DFT results

crystal  space group  system  method  calculated minimum direct band gap [eV]  observed
monoclinic LaGaSe$_{2}$  P2$_{1}$, no. 4  -  SCAN  1.060  -
orthorhombic Sn$_{2}$OFBr  Cmme, no. 67  +3.6% shear strain between [010] and [001]  DFT-HSE06  2.679  -
rhombohedral SiBr$_{3}$  R$\bar{3}$, no. 148  at 1 GPa  GW (G0W0 from HSE06)  7.056  -
orthorhombic CdMg$_{3}$SeTe$_{3}$  Amm2, no. 38  -  mBEEF  2.058  -
monoclinic Bi$_{3}$AsS$_{2}$Se$_{4}$  Cm, no. 8  -  DFT (LDA)  0.399  -
rhombohedral Ga$_{2}$Al$_{2}$P$_{3}$Sb  R3m, no. 160  -  mBEEF  0.299  -
As2Se3  Pnma  on the lattice of As2S3  MN15  2.350  unstrained As2Se3 (phase not stated): smallest direct gap 2.2 eV (single crystal, optical absorption and photoconduction)
cubic YOF  F-43m  -  B1WC  7.450  YOF (R-3m): band gap 7.2 eV (powder)